Simulation summary

We ran DFT (r2SCAN) on cubic Y2O3 (#206) (spin-unpolarized) and found that its volume is 14.9 Å³ per atom. Measurements on Y2O3 (Ia-3) find a volume of 14.87 Å³/atom (diffraction). When Cd2Mn3O8 (#12) is calculated with DFT (r2SCAN), the density is 5.90 g/cm³, the energy above competing phases is -39 meV/atom and the cohesive energy is 4.51 eV/atom.